Task: estimate the GGA-PBEsol result for Pt2ZrTeSe5 (space group Cm) (remark: without LO-TO splitting).
Answer: ω_max(Γ) 266 cm^-1

Q: What does GFN1-xTB (tight binding) give for SnSi5N8 (space group I-4, #82) (remark: without LO-TO splitting)?
A: The ω_max(Γ) is 896 cm^-1.

Task: estimate the MACE-MPA-0 (machine-learned potential) result for Tl2CdGeS4 (space group I-42m) (remark: without LO-TO splitting).
Answer: ω_max(Γ) 352 cm^-1

As measured, CuCsC2 (P42/mmc) has a highest zone-centre phonon of 1945 cm⁻¹ (powder, Raman).
Q: What does GGA-PBEsol give for CuCsC2 (space group P4/mmm, #123) (remark: without LO-TO splitting)?
A: The ω_max(Γ) is 1955 cm^-1.

Q: What does GGA-PBEsol give for GaHgSbSe (space group R3m, #160) (remark: without LO-TO splitting)?
A: The ω_max(Γ) is 227 cm^-1.

Task: estimate the PET-OMat-S (machine-learned potential) result for GaLiRh4Ge2 (space group P4/mmm, #123) (remark: without LO-TO splitting).
Answer: ω_max(Γ) 414 cm^-1

Task: estimate the MACE-MPA-0+D3(BJ) (machine-learned potential) result for TiSr3SiO7 (space group I4mm, #107) (remark: without LO-TO splitting).
Answer: ω_max(Γ) 744 cm^-1

Q: What does GGA-PBEsol give for InZn2Y2 (space group P4/mbm, #127) (remark: without LO-TO splitting)?
A: The ω_max(Γ) is 215 cm^-1.

Q: What does GGA-PBEsol give for semseyite (Pb9Sb8S21) ([100], [010] shear strain component = +2.25%) (remark: without LO-TO splitting)?
A: The ω_max(Γ) is 330 cm^-1.

Task: estimate the PET-OMAD-S (machine-learned potential) result for GaBN2 (space group R3m, #160) (remark: without LO-TO splitting).
Answer: ω_max(Γ) 1059 cm^-1

Q: What does PET-OMat-S (machine-learned potential) give for V4W (space group I4/m) (remark: without LO-TO splitting)?
A: The ω_max(Γ) is 246 cm^-1.

Task: estimate the HSE06 result for ZnCo2Gd3 (space group P4/mmm, #123) (remark: without LO-TO splitting).
Answer: ω_max(Γ) 153 cm^-1

Q: What does GGA-PBEsol give for Pt2TiLi (space group P4/mmm, #123) (remark: without LO-TO splitting)?
A: The ω_max(Γ) is 500 cm^-1.

Task: estimate the GGA-PBEsol result for ZrNbSi2As2 (space group P4mm) (remark: without LO-TO splitting).
Answer: ω_max(Γ) 384 cm^-1

Experiment gives ScN (Fm-3m) a highest zone-centre phonon of 340.7 cm⁻¹ (film, spectroscopic ellipsometry).
Q: What does PET-OMat-S (machine-learned potential) give for rock salt ScN (space group Fm-3m, #225) (remark: without LO-TO splitting)?
A: The ω_max(Γ) is 278 cm^-1.

Task: estimate the GGA-PBEsol result for NbAl4 (space group I4/m) (remark: without LO-TO splitting).
Answer: ω_max(Γ) 328 cm^-1

Task: estimate the PET-OMat-S (machine-learned potential) result for Co5Cu (space group Cmmm, #65) (remark: without LO-TO splitting).
Answer: ω_max(Γ) 257 cm^-1

Q: What does MACE-MPA-0 (machine-learned potential) give for Co6WMoTi8 (space group I4/mmm, #139) (remark: without LO-TO splitting)?
A: The ω_max(Γ) is 314 cm^-1.

Task: estimate the r²SCAN result for In3Co2 (space group P-3m1, #164) (remark: doubtful; without LO-TO splitting).
Answer: ω_max(Γ) 217 cm^-1

Task: estimate the rVV10 result for C4H4BI3N2 (space group P-1) (remark: without LO-TO splitting).
Answer: ω_max(Γ) 3141 cm^-1

Task: estimate the MACE-MPA-0 (machine-learned potential) result for Y2Ba2O5 (space group C2/m, #12) (remark: without LO-TO splitting).
Answer: ω_max(Γ) 483 cm^-1

Task: estimate the SevenNet-0 (machine-learned potential) result for Mg2PbSeTe2 (space group P3m1, #156) (remark: without LO-TO splitting).
Answer: ω_max(Γ) 243 cm^-1

Q: What does optB88-vdW give for MoNb (space group Pm-3m, #221) (uniaxial strain ∥ [110]: -3%) (remark: without LO-TO splitting)?
A: The ω_max(Γ) is 253 cm^-1.

Q: What does PET-MAD-S 1.6 (machine-learned potential) give for Li3PdGa2Al3 (space group P-62m) (remark: without LO-TO splitting)?
A: The ω_max(Γ) is 381 cm^-1.